Q: What does GGA-PBEsol give for monoclinic Cd$_4$HgS$_4$Te [Cm, no. 8] (under biaxial strain of +1.6% in the (001) plane)?
A: The volume is 27 Å³/atom.

Task: estimate the CHGNet 0.3.0 (machine-learned potential) result for monoclinic LiAs$_3$O$_8$ [C2/m, no. 12].
Answer: volume 12 Å³/atom

Task: estimate the OFR2 result for trigonal Ta$_2$TiSi$_2$C$_5$ [P3m1, no. 156] (pressure: 20 GPa).
Answer: volume 11 Å³/atom

Task: estimate the rev-vdW-DF2 result for rhombohedral WMoS$_2$Se$_2$ [R3m, no. 160].
Answer: volume 19 Å³/atom

Task: estimate the r²SCAN result for monoclinic Zr$_4$HfTaMo$_2$C$_8$ [C2/m, no. 12] (under biaxial strain of +1% in the (001) plane).
Answer: volume 12 Å³/atom

Q: What does SOGGA give for Ag5PO4F2 [Amm2] (-1.5% uniaxial strain along [100])?
A: The volume is 13 Å³/atom.

Q: What does LDA give for Mo3Co2NiSi3 [P3m1]?
A: The volume is 14 Å³/atom.

Q: What does HSE06 give for trigonal CdZn$_2$SeTe$_2$ [P3m1, no. 156] (-0.75% axial strain in the [11$\bar{2}$0] direction)?
A: The volume is 29 Å³/atom.

Task: estimate the GGA-PBEsol result for monoclinic YCoIn [C2/m, no. 12].
Answer: volume 20 Å³/atom

Task: estimate the r²SCAN+rVV10 result for trigonal InGeTe$_3$ [P$\bar{3}$1m, no. 162] (under biaxial strain of -0.5% in the (0001) plane).
Answer: volume 32 Å³/atom

Q: What does r²SCAN give for rhombohedral Rb$_2$KAu$_3$Bi$_2$ [R$\bar{3}$m, no. 166]?
A: The volume is 34 Å³/atom.

Task: estimate the vdW-DF3-opt1 result for tetragonal AgCuCdSiSe$_4$ [I$\bar{4}$, no. 82].
Answer: volume 24 Å³/atom

Task: estimate the GGA-PBEsol result for tetragonal Cr$_4$AlGa [P4/nmm, no. 129].
Answer: volume 12 Å³/atom

Task: estimate the MACE-MPA-0 (machine-learned potential) result for tetragonal Ti$_2$Mo$_2$Ru [I4/mmm, no. 139] (-1.2% axial strain in the [100] direction).
Answer: volume 15 Å³/atom

Task: estimate the MEAM (force field) result for PdCu [R-3m] (at 3 GPa).
Answer: volume 13 Å³/atom
Experiment gives PdCu (Pm-3m) at ambient pressure a volume of 13.34 Å³/atom (diffraction).

Task: estimate the PET-OMAD-S+D3(BJ) (machine-learned potential) result for monoclinic C$_3$H$_9$ISn [P2$_1$/m, no. 11].
Answer: volume 12 Å³/atom